DFT results

Calculations on Na2TaNbS6 (space group R3) with r²SCAN yield a calculated smallest direct gap of 1.326 eV.
Calculations on Sn4S5Se3 (space group Cm) (uniaxially strained by -3.6% along [010]) with HSE06@PBE yield a calculated smallest direct gap of 0.943 eV. In experiments on unstrained SnS1.25Se0.75 (alloy, P-3m1), the optical gap is 1.71 eV (300 K, piezoreflectance).
With WC, we obtain for TlI (space group Fm-3m) a calculated smallest direct gap of 2.110 eV. As measured, TlI (Cmcm) has a band gap of 2.87 eV (single crystal, 2 K, polarised reflectance).
Calculations on InCuGeSe4 (space group I-4) (+1% isotropic strain within the (001) plane) with AM05 yield a calculated smallest direct gap of 0.743 eV.
With GW (G0W0 from LDA), we obtain for zinc-blende ZnS (space group F-43m) a calculated smallest direct gap of 3.192 eV. In experiments on it, the band gap is 3.6 eV (β, 0 K).
With HSE06@PBE, we obtain for Sn2MgBaO6 (space group P4/mmm) a calculated smallest direct gap of 3.037 eV.
With HSEsol, we obtain for a 2D sheet of ScTeCl a calculated smallest direct gap of 2.329 eV.
Calculations on Ga3Al4P7 (space group R3m) (R3m order with 43% unlike pairs) with HSE06 yield a calculated smallest direct gap of 2.845 eV.
With r²SCAN, we obtain for Li4YTaO6 (space group C2) (+2.4% uniaxial strain along [100], other dimensions held) a calculated smallest direct gap of 4.543 eV.
Calculations on GaAgK2Cl6 (space group Fm-3m) (-1% isotropic strain within the (111) plane) with HSE06@PBE yield a calculated smallest direct gap of 2.041 eV.
With HSE06, we obtain for HgS (space group P3221) (on the lattice of HgSe) a calculated smallest direct gap of 2.975 eV. In the lab, unstrained HgS (cinnabar (alpha), P3121) shows a band gap of 2.1 eV (direct).
With r²SCAN, we obtain for epsilon-FeSi a calculated smallest direct gap of 0.253 eV. As measured, FeSi (P213) has a smallest direct gap of 0.08 eV (single crystal, 4.2 K, infrared reflectivity and THz spectroscopy).
With AM05, we obtain for Be2C (space group Fm-3m) a calculated smallest direct gap of 4.083 eV.
Calculations on Be3PbO4 (space group P-62c) (in the BaBe3O4 lattice) with r²SCAN yield a calculated smallest direct gap of 3.740 eV.
Calculations on SiO2 (space group Pna21) (uniaxially strained by +0.8% along [001]) with HSE06@PBE yield a calculated smallest direct gap of 7.526 eV. Experiment gives unstrained SiO2 (P42/mnm) an optical gap of 8.75 eV (single crystal, 290 K, optical absorption threshold).
Calculations on GeSi2 (space group P-3m1) with r2SCAN+rVV10 yield a calculated smallest direct gap of 1.383 eV.
Calculations on TaCl2I2 (space group Immm) (+6.75% shear strain between [010] and [100]) with PBE0@PBE yield a calculated smallest direct gap of 2.631 eV.
With HSE06@PBE, we obtain for Li6NBr3 (space group I4/m) (initial symmetry I4/m) a calculated smallest direct gap of 3.502 eV.
Calculations on Sc2Ca2O5 (space group Ima2) with PBE yield a calculated smallest direct gap of 3.654 eV.
Calculations on Mo3WSe8 (space group P-6m2) with PBE yield a calculated smallest direct gap of 1.367 eV.
Calculations on YRbOTe (space group Pmm2) (-2.25% (001) biaxial strain, out-of-plane dimension fixed) with HSE06 yield a calculated smallest direct gap of 0.872 eV.
Calculations on TiSiO4 (space group Cmmm) with GW (G0W0 from PBE) yield a calculated smallest direct gap of 2.796 eV.
With LDA, we obtain for KF (space group Fm-3m) (+2.4% isotropic strain within the (001) plane) a calculated smallest direct gap of 6.111 eV. Experimentally, unstrained KF (Fm-3m) has a band gap of 10.9 eV.
With HSE06@PBE, we obtain for GeSiO4 (space group Cmmm) (+1.6% biaxial strain in the (001) plane, other dimensions held) a calculated smallest direct gap of 4.273 eV.